A sheet of rhombohedral germanium selenide (layer count 2) was studied in rev-vdW-DF2 (remark: doubtful), where its electron affinity equals 4.78 eV. Experiment gives GeSe (Pnma) an electron affinity of 4.27 eV (ionisation energy less the band gap).
Within PBEsol, a (001)-oriented Ge₂Si₃ surface (#12) (hydrogen-terminated film, 10.7 Å thick) is found to have an electron affinity of 3.65 eV.
a (112̄0)-oriented CuPt-ordered GaAlAs₂ surface (8.0 Å thick film) was studied in PBE, where its electron affinity equals 4.12 eV.
Within PBE+D3(BJ), a sheet of Hg₃AsSe₃SI (#186) (layer count 3) (remark: doubtful) is found to have an electron affinity of 4.05 eV.
A sheet of ZnCl2 (P42/nmc) (3 layers) was studied in PBE+D3, where its electron affinity equals 3.70 eV.
Within PBE, the (110) surface of Ba2S3 (I41md) (6.5 Å film) is found to have an electron affinity of 2.28 eV.
Within WC, a (112̄0)-oriented ScAlN₂ surface (#166) (7.6 Å thick film) is found to have an electron affinity of 2.90 eV.
A sheet of BN (P-6m2) (1 layer) was studied in vdW-DF-cx, where its electron affinity equals 1.71 eV. When BN (cubic, F-43m) is measured, the electron affinity is -0.3 eV.